optB88-vdW gives AlHfSe (space group P4/nmm) a computed band gap of 0.0 eV.
rVV10 predicts that Hf3Se2 (space group I4/mmm) (+1.5% uniaxial strain parallel to [110]) has a density of states within about 0.2 eV of the Fermi level of 0.343 states/eV per atom, an energy relative to the unstrained cell of 3.539 meV/atom and a uniaxial stress, positive in tension of 3.242 GPa.
LDA gives Nb2WZr (space group Fm-3m) (same cell size and shape as ZrWMo2) a density of states within about 0.2 eV of the Fermi level of 1.162 states/eV per atom and a mean Fermi velocity of 5.477 10⁵ m/s.
LDA predicts that Pd3K2Te4 (space group Fmmm) (remark: doubtful: it relaxed to a cell whose proportions differ from the given one's by over 8%) has a computed band gap of 0.0 eV.
GW (G0W0 from HSE06) predicts that Cd2BeTe3 (space group P3m1) has a computed band gap of 2.3 eV.
PET-MAD-S 1.6 (machine-learned potential) gives Mo4ZnAlC2 (space group P-6m2) (remark: without LO-TO splitting) a highest zone-center phonon frequency of 610 cm-1.
r2SCAN predicts that RuMn2C6As6 (space group P-31m) has a volume of 22 Å³/atom.
PET-MAD-S 1.6 (machine-learned potential) gives ZrTiGe (space group P4/nmm) a highest zone-centre vibration of the computed cell of 270.1 cm⁻¹.
PBEsol predicts that AlCs2F5 (space group P4/mmm) has a lowest optical phonon at the zone centre (negative if imaginary) of 55.39 cm⁻¹, a mean electronic relative permittivity of 2.090, a long-wavelength refractive index (mean over directions) of 1.446 and a birefringence (extraordinary less ordinary index) of 0.039.
LDA gives ZnPd5Hf (space group P4/mmm) a density of states within about 0.2 eV of the Fermi level of 0.548 states/eV per atom.
PBEsol gives NiCoLa2O6 (space group R-3) (applied [11-20]–[1-100] shear of +3.6%) a net magnetic moment of 0.2 μB/atom.
HSE06 gives Sn3Ba2O8 (space group C2/m) ((001) in-plane biaxial strain of +1.5%) a computed band gap of 3.9 eV.
r2SCAN predicts that AuAgSrGe2 (space group I-4m2) has a density of states within about 0.2 eV of the Fermi level of 0.295 states/eV per atom.
HSE06+BSE predicts that sinoite (Si2N2O) ((001) in-plane biaxial strain of +3%) has a refractive index at 589 nm with excitons of 1.931. Experiment gives unstrained Si2N2O (Cmc21) a refractive index of 1.74 (at 589 nm, least principal value).
PET-OMat-S (machine-learned potential) gives TlAlS2 (space group I4/mcm) a volume of 26 Å³/atom.
PBEsol gives FeMn3Lu2 (space group R-3m) (remark: without LO-TO splitting) a highest zone-center phonon frequency of 289 cm-1.